GdCu5Sn (Pnma) by PBE+U -> maximum local spin moment 6.920 μB
TaCrO4 (#65) by PBEsol+U -> maximum local spin moment 2.710 μB
perovskite MnRbF3 (#221), +1.6% isotropic strain within the (001) plane by r2SCAN -> maximum local spin moment 4.583 μB, E(ε) − E(0) 2.672 meV per atom, average in-plane normal stress (+ tensile, − compressive) 2.034 GPa
NiAu14Ca6Ge7 (#6) by PBE -> maximum local spin moment 0.000 μB
MnRh2O4 (Fd-3m), +6.75% shear strain between [001] and [110] by PBEsol -> maximum local spin moment 4.185 μB
TiNbPb2O6 (#123), uniaxially strained by +3% along [110] by HSE03 (remark: doubtful: a missing or small moment may come from starting with too little spin, or none) -> maximum local spin moment 0.002 μB
CoNaF4 (#65) by PBE -> maximum local spin moment 3.194 μB
CsMnPO4 (Pnma) by r2SCAN -> maximum local spin moment 4.500 μB
Al2BiTiO6 (#146), fixed TiBiFe2O6 cell by PBE -> maximum local spin moment 0.669 μB
CrCuCs2O4 (#36) by PBE+U -> maximum local spin moment 1.290 μB
WHfEuKO6 (#216), under 1.5 GPa pressure by PBEsol -> maximum local spin moment 6.729 μB
CrPS4 (C2/m), spins ferromagnetic by PBE+U -> maximum local spin moment 2.990 μB; vs lab value: CrPS4 (C2/m): ordered moment = 2.8 μB (for Cr, 3 K, neutron powder diffraction)
Sn8Ni3La4 (#25) by PBE -> maximum local spin moment 0.000 μB
V2RbF7 (#65) by r2SCAN -> maximum local spin moment 1.870 μB
NiAsP3 (#2) by PBE -> maximum local spin moment 0.000 μB
PtSn2VS8, freestanding sheet by HSE06 -> maximum local spin moment 1.060 μB